PtMgBaGe2 in I-4m2, No. 119 / PBEsol / density of states within about 0.2 eV of the Fermi level 0.407 states/eV per atom / shear modulus (Hill average) 40.37 GPa / Young's modulus (Hill average) 101.8 GPa / elastic constant C11 123.0 GPa / elastic constant C12 38.38 GPa / elastic constant C13 51.84 GPa
PtRh2LaB in P4/mmm, No. 123 / r2SCAN+rVV10 / volume 16 Å³/atom
Al2In3Hf3 in P-62m, No. 189 / r²SCAN / density 9.477 g/cm³ / mean distance to the nearest neighbour 2.887 Å / lattice constant a 7.644 Å / lattice constant c 3.234 Å / mean distance from the Hf site to its 12 nearest neighbours 3.056 Å
ZnCaRb2F6 in Fm-3m, No. 225 / HSE06 / calculated smallest direct gap 8.292 eV
Lu2SrS4 in Fd-3m, No. 227 / MACE-MPA-0 (machine-learned potential) / lowest optical phonon at the zone centre (negative if imaginary) 45.33 cm⁻¹
Mg2BaN2 in P-3m1, No. 164 / PBEsol / volume 16 Å³/atom
Ba2Se2S in P-1 / HSE06 (remark: doubtful: it includes the strain energy of another functional's geometry) / energy of mixing from Ba2Se3 and Ba2S3 in the P-1 structure 31.70 meV/atom
Cu3Rh2 in I4/mmm, No. 139 / WC / calculated band gap 0.0 eV
Mo5Cu in Cmmm, No. 65, on the lattice of TiMo5 / optB86b-vdW / density of states within about 0.2 eV of the Fermi level 1.239 states/eV per atom
Nb5Ti in Cmmm, No. 65 / r²SCAN / density of states within about 0.2 eV of the Fermi level 1.461 states/eV per atom
Pt6In2N in Fm-3m / SOGGA (remark: without LO-TO splitting) / highest zone-center phonon frequency 423 cm-1
Co3Sc2LuC6 in C2, No. 5 / N12 / density of states within about 0.4 eV of the Fermi level 0.404 states/eV per atom / energy of mixing from ScCoC2 and LuCoC2 in the Amm2 structure 8.897 meV/atom
KBiIn2I5Cl in P1 / HISS (remark: without LO-TO splitting) / highest zone-center phonon frequency 190 cm-1
NaKRbSb in F-43m, No. 216 / LDA (remark: without LO-TO splitting) / highest zone-center phonon frequency 134 cm-1
ZnCuScMg in F-43m, No. 216 / optPBE-vdW / lowest optical phonon at the zone centre (negative if imaginary) 108.7 cm⁻¹
Al2O3 in P63/mmc, No. 194, on the lattice of Ga2O3 / PBEsol / calculated smallest direct gap 3.177 eV; vs lab value: unstrained Al2O3 (corundum (alpha), R-3c): optical gap = 8.8 eV (300 K, optical spectroscopy)